DFT (PBEsol) run on CaRhN [P42/mmc] finished: ΔHf = -0.70 eV per atom
DFT (PBEsol) run on perovskite-type Mn4C [Pm-3m] (remark: doubtful) finished: average DOS within approximately ±0.2 eV of the Fermi level = 0.797 states/eV per atom, DOS spin polarization near EF = 47.18 %, VRH shear modulus G = 164.5 GPa, polycrystalline Young's modulus (Hill) = 397.4 GPa, c11 = 536.8 GPa, c12 = 72.26 GPa
DFT (r2SCAN) run on FeZn12 [Im-3] finished: ρ = 7.395 g/cm3, mean nearest-neighbour distance = 2.599 Å, cell length a = 7.227 Å, average nearest-neighbor distance at the 12-coordinate Fe site = 2.599 Å
MACE-MPA-0 (machine-learned potential) run on C15 LuNi₂, lattice parameters set to PuNi₂ values finished: polycrystalline longitudinal sound velocity = 4.014 km s⁻¹, transverse elastic wave velocity in the polycrystal = 2.090 km s⁻¹, Debye temperature from elastic constants = 281.6 K; vs observed: unstrained LuNi2 (F-43m): Debye temperature 278 K (polycrystal, calorimetric, Cp/T against T² below 4 K)
SevenNet-0 (machine-learned potential) run on In₂Ga₅As₅Sb₂ [R3m] finished: cell volume per atom = 27.2 A^3/atom
WC run on La4Zn2Ga [R-3m] finished: average DOS within approximately ±0.2 eV of the Fermi level = 1.167 states/eV per atom
DFT (r2SCAN) run on Hf₃Fe [Cmcm], under biaxial strain of +2% in the (001) plane finished: cell length a = 3.283 Å, lattice constant b = 11.03 Å, cell parameter along the c axis = 8.564 Å, ρ = 12.66 g/cm3, mean nearest-neighbour distance = 2.576 Å, minimum first-shell coordination distance d_min of Hf = 2.557 Å
DFT (r2SCAN) run on HfZr₂Ag [P4/mmm] finished: theoretical VBM–CBM gap = 0.00 eV
MACE-MPA-0+D3(BJ) (machine-learned potential) run on I₂Br [C2], under uniaxial strain of +1% in the [100] direction finished: cell volume per atom = 41.4 A^3/atom
r2SCAN+D3(BJ) run on La₃TiO₄Cl₅ [Pnma], -3% equibiaxial strain in (100), other strain components zero finished: theoretical VBM–CBM gap = 4.07 eV
HSE06+D3(BJ) run on C10H10Cl6IN2P [C2/m] (remark: doubtful) finished: mh* (harmonic average over directions) = 2.072 m₀
DFT (r2SCAN) run on Sc₂B₃N₅ [I-4m2] finished: cell volume per atom = 8.7 A^3/atom
r2SCAN+D3(BJ) run on TaW₂ReS₈ [Cm] finished: cell length a = 24.66 Å, lattice constant b = 3.236 Å, cell parameter along the c axis = 5.550 Å, ρ = 7.627 g/cm3, mean nearest-neighbour distance = 2.403 Å, β (conventional cell) = 103.0 deg
DFT-LDA run on Rh2ZnCoBi8 [I4/mmm] finished: average DOS within approximately ±0.4 eV of the Fermi level = 0.549 states/eV per atom
PET-OMAD-S (machine-learned potential) run on Ti2NbCo8Al [Fmmm], +2% biaxial strain in the (001) plane finished: strain energy = 8.726 meV/atom, mean in-plane stress σ∥ (positive = tensile) = 5.843 GPa
SOGGA run on Rb₂I₃BrF₂ [Amm2], Amm2 ordering, 0% unlike pairs (remark: doubtful: it includes the strain energy of another functional's geometry) finished: energy per atom referenced to the I4mm atomic arrangement = 21.76 meV/atom
rev-vdW-DF2+SOC run on MgZrIrIn [F-43m] finished: me* = 1.12 m₀
DFT (PBEsol) run on InPd₆Te [P4/mmm], under uniaxial strain of -1% in the [110] direction finished: cell volume per atom = 15.9 A^3/atom
HSE12 run on Ga₂AlNAs₂ [P-3m1] finished: theoretical VBM–CBM gap = 0.00 eV
DFT (r2SCAN) run on YCuO₃ [R-3c], +1.6% equibiaxial strain in (0001), other strain components zero finished: theoretical VBM–CBM gap = 0.00 eV
r2SCAN+SOC run on TiAu4 [Pnma] finished: average DOS within approximately ±0.4 eV of the Fermi level = 0.420 states/eV per atom
DFT-LDA run on ordered Pb₂CdO₂Br₀.₅Cl₁.₅ [P1] finished: me* = 0.45 m₀
DFT (PBEsol) run on cubic CsCdCl3 [Pm-3m] finished: VRH shear modulus G = 16.52 GPa, polycrystalline Young's modulus (Hill) = 43.04 GPa, c11 = 65.39 GPa, c12 = 21.83 GPa, c44 = 13.71 GPa
MACE-MPA-0 (machine-learned potential) run on In3AsSb2 [P-3m1], P-3m1 order with 33% unlike pairs finished: cell volume per atom = 26.9 A^3/atom